- tetragonal InSe (indium(II) selenide) (space group I4/mcm): PBEsol (remark: doubtful) frequency of the lowest Γ-point optical mode (negative values denote imaginary frequencies) -50.55 1/cm
- monoclinic YScSi2O7 (space group C2), -0.75% (001) biaxial strain: PET-OMat-S (machine-learned potential) volume 12.4 Å³/atom
- orthorhombic Fe3Ni2 (space group Fmmm): MACE-MPA-0 (machine-learned potential) volume 11.6 Å³/atom
- orthorhombic Sr4IrNiO8 (space group Cmmm): PBE+U ΔEf -2.39 eV/atom
- monoclinic YInGaN3 (space group C2/m), at a pressure of 3 GPa: PBEsol longest N–neighbour distance in the first coordination sphere 2.497 Å, volumetric strain -1.658 %
- bcc elemental chromium: rev-vdW-DF2 (remark: doubtful) B0 275 GPa [measured: bulk modulus = 162 GPa (bcc, 298 K, from elastic constants)]
- orthorhombic ordered Hf0.25Zr0.25Ti0.5O2 (space group C222), -3% uniaxial strain parallel to [010]: mBJ (remark: doubtful) hole effective mass (harmonic mean over directions) 2.727 m_0
- dolomite-type Mg0.5Cd0.5CO3 (space group R-3), -1% (0001) biaxial strain: PET-MAD-S 1.6 (machine-learned potential) volume 10.2 Å³/atom [measured: unstrained Mg0.5Cd0.5CO3 (R-3): volume = 10.30 Å³/atom (diffraction)]
- rhombohedral Al4HfZrC5 (space group R3m), -0.75% (0001) biaxial strain: r²SCAN calculated energy band gap 0.00 eV
- monoclinic In2GaP3 (space group Cm), -0.5% (001) biaxial strain: PBE0@PBE calculated Eg (direct) 2.321 eV
- TiNbCN (space group R3m): PBE (remark: doubtful: it includes the strain energy of another functional's geometry) ΔEf -1.09 eV/atom
- low clinoenstatite magnesium metasilicate, +2.25% shear deformation between [010] and [001]: HSE06@PBE calculated energy band gap 6.49 eV [measured: unstrained MgSiO3 (enstatite, Pbca): band gap = 8.8 eV (300 K, normal-incidence specular reflectance)]
- tetragonal NaBiTe2 (space group I41/amd), +6.75% shear deformation between [110] and [001]: PBEsol (remark: doubtful: the cells may differ in a second way, such as a distortion that only some of them made, so their differences needn't come from the stated change) calculated Eg (direct) 0.431 eV
- CaSi6N8 (space group Imm2): PBEsol+D3(BJ) effective mass of electrons 1.32 m_0
- Sn2Ge5Si (space group I-42m), +1% biaxial strain in the (001) plane: PET-OMAD-S (machine-learned potential) volume 25.4 Å³/atom
- GaInO3 (space group R-3): SevenNet-0 (machine-learned potential) volume 11.6 Å³/atom [measured: GaInO3 (P63/mmc): volume = 11.42 Å³/atom (diffraction)]
- TiTe2 (titanium(IV) telluride), sheet: PBEsol E_vac − EF 4.93 eV
- trigonal LuYIn2O6 (space group P3m1), at a pressure of 9 GPa: r²SCAN a 3.510 Å, cell length c 11.32 Å, density 8.099 g/cm³, ⟨dNN⟩ 2.180 Å, avg. NN distance at the Lu site (7 neighbors) 2.281 Å
- trigonal InGa2As3 (space group P3m1), +1.6% (10-10) biaxial strain: PET-MAD-S 1.6+D3(BJ) (machine-learned potential) volume 24.8 Å³/atom
- hexagonal CsBa2PI2 (space group P-6m2), +3.38% shear deformation between [0001] and [11-20]: MACE-MPA-0 (machine-learned potential) frequency of the lowest Γ-point optical mode (negative values denote imaginary frequencies) 26.12 1/cm
- SnBi2Te4, sheet: r²SCAN EA 4.28 eV
- Mo2PtAg (space group Pmm2), +2% uniaxial strain along [001]: PBE volume 16.0 Å³/atom
- rhombohedral tungsten(IV) sulfide: HSE06@PBE calculated Eg (direct) 2.503 eV [measured: smallest direct gap = 2.06 eV (3R, 77 K, A exciton transition energy, exciton binding not added)]
- Fe3Si (space group Pm-3m): PBEsol a 3.539 Å, density 7.330 g/cm³, ⟨dNN⟩ 2.502 Å [measured: Fe3Si (Fm-3m): density = 7.191 g/cm³ (single crystal, 293 K)]